First-principles data

HSE predicts that K4AgCl5 (I4) has a calculated band gap of 4.67 eV.
evGW0 gives (SCl2)(Br2) (Pmmn) a calculated band gap of 2.71 eV.
HSE06 with spin-orbit coupling gives Cs2TeBr6 (P-3m1) a calculated band gap of 2.43 eV. In the lab, Cs2TeBr6 (Fm-3m) shows an optical gap of 2.68 eV (powder, UV-visible absorption).
r2SCAN+rVV10 gives Li2PtN2 (P-3m1) a calculated band gap of 1.49 eV.
r2SCAN+rVV10 predicts that Pt2In3 (P-3m1) has a calculated band gap of 0.00 eV.
HSE gives Cs2GeI3Cl (Imm2) a calculated band gap of 1.79 eV.
HSE gives Na7Au3O2 (I4/mmm) a calculated band gap of 1.90 eV.
r²SCAN predicts that KYCu2P2 (P-3m1) has a calculated band gap of 0.00 eV.
r²SCAN predicts that Li2ScAl (Fm-3m) has a calculated band gap of 0.00 eV.
r2SCAN+rVV10 gives RbTl2BSe3 (P2_13) a calculated band gap of 2.13 eV.
evGW0 gives MgCN2 (I-42d) a calculated band gap of 6.00 eV.
HSE gives PbHfO3 (R3m) a calculated band gap of 4.13 eV. In the lab, PbHfO3 (perovskite, Pbam) shows a band gap of 3.4 eV (optical measurement).
HSE predicts that MgNH (P4/nmm) has a calculated band gap of 3.16 eV.
r²SCAN predicts that CsMoO2(AsO4) (Fddd) has a calculated band gap of 2.97 eV.
r2SCAN+rVV10 gives TiS2 (R-3m) a calculated band gap of 0.09 eV. Experimentally, TiS2 (C6 (CdI2 type), P-3m1) has an optical gap of 0.7 eV (298 K, near-stoichiometric, slightly Ti-rich).
r²SCAN predicts that YAuGe (P6_3mc) has a calculated band gap of 0.00 eV. Experiment gives it a band gap of 0 eV (a metal, no gap).
HSE predicts that BaPbSn2O6 (R3) has a calculated band gap of 2.63 eV.
r²SCAN gives Sr3Hf3O6(BO3)2 (P-62m) a calculated band gap of 4.10 eV.
r²SCAN predicts that Al7Si2N9 (Pnma) has a calculated band gap of 3.48 eV.
HSE gives KGaSbH (P3m1) a calculated band gap of 1.52 eV.
DD-r2SCANH with spin-orbit coupling predicts that ZnSb2O6 (P42/mnm) has a calculated band gap of 3.83 eV. In experiments on it, the optical gap is 3.38 eV (the weak onset of a forbidden direct transition, at an unstated temperature, from a Tauc plot, on a single crystal).
r²SCAN gives Ag2CdI4 (I-4) a calculated band gap of 2.27 eV.
r2SCAN+D4 predicts that MoO3·H2O (Ama2) has a calculated band gap of 1.76 eV.
HSE predicts that SiPCl (P-3m1) has a calculated band gap of 3.06 eV.